Within rVV10, SnWS2Se2 in Cm is found to have a volume of 24.1 Å³/atom.
Within DFT-LDA, bcc Fe in Im-3m is found to have a volume of 10.4 Å³/atom. Measurements on Fe (Im-3m) find a volume of 11.70 Å³/atom (8 K, diffraction).
CuAl in Pm-3m was studied in SevenNet-0 (machine-learned potential), where its volume equals 13.3 Å³/atom. Experimentally, CuAl (C2/m) has a volume of 14.03 Å³/atom (diffraction).
Si3Sn in P-4m2 was studied in r2SCAN meta-GGA, where its volume equals 23.4 Å³/atom.
Hf4ZrN5 in R-3m (at 6 GPa) was studied in DFT (PBEsol), where its volume equals 11.2 Å³/atom.
AuNiSe2 in Amm2 (at 1.5 GPa) was studied in DFT (PBEsol), where its volume equals 20.2 Å³/atom.
Within DFT (PBE), TaWN2 in Pmm2 is found to have a volume of 10.6 Å³/atom.
gamma′-TaCo3 was studied in PW91, where its volume equals 12.0 Å³/atom. Experimentally, it has a volume of 12.36 Å³/atom (diffraction).
Sn2ZnSe3 in P-3m1 was studied in DFT (PBE), where its volume equals 24.8 Å³/atom.
Within DFT (PBE), TaW in I41/amd is found to have a volume of 17.1 Å³/atom.
InGa2P3 in Imm2 (-2% biaxial strain in the (001) plane) was studied in PET-MAD-S 1.6 (machine-learned potential), where its volume equals 21.5 Å³/atom.
Within optB88-vdW, Mo is found to have a volume of 15.8 Å³/atom. When Mo (Im-3m) is measured, the volume is 15.58 Å³/atom (diffraction).
Zr3Si2 in P4/mbm was studied in PET-OMat-S (machine-learned potential), where its volume equals 18.7 Å³/atom.
Within r2SCAN meta-GGA, BaCaTi2O6 in P4/mmm (-0.8% uniaxial strain along [110]) is found to have a volume of 12.1 Å³/atom.
WMoS2Te2 in P-6m2 (-0.8% biaxial strain in the (10-10) plane) was studied in DFT-LDA, where its volume equals 19.8 Å³/atom.
ZnMn2S4 in Fd-3m was studied in DFT (PBEsol), where its volume equals 16.0 Å³/atom.
KF in Fm-3m (at 10 GPa) was studied in PET-MAD-S 1.6 (machine-learned potential), where its volume equals 15.7 Å³/atom. In the lab, KF (Fm-3m) at ambient pressure shows a volume of 19.11 Å³/atom (diffraction).
Cs4GaTaCl12 in R-3m was studied in DFT (PBEsol), where its volume equals 30.5 Å³/atom.
Within PBE+U, BaSrTiO4 in I4mm is found to have a volume of 14.9 Å³/atom.
Within rigid-ion Morse (force field), cubic BaZrO3 in Pm-3m (at 3 GPa) is found to have a volume of 14.5 Å³/atom. In experiments on BaZrO3 (Pm-3m) at ambient pressure, the volume is 14.73 Å³/atom (diffraction).
BaSrZrPbO6 in Pmmm was studied in MACE-MPA-0 (machine-learned potential), where its volume equals 15.6 Å³/atom.
CsAu in Pm-3m (-1.5% uniaxial strain along [111]) was studied in optB88-vdW, where its volume equals 37.2 Å³/atom. In experiments on unstrained CsAu (Pm-3m), the volume is 38.71 Å³/atom (diffraction).
Within TPSS, TiTa in P4/mmm is found to have a volume of 17.5 Å³/atom.
TiZrN2 in P4/mmm was studied in DFT (PBEsol), where its volume equals 10.7 Å³/atom.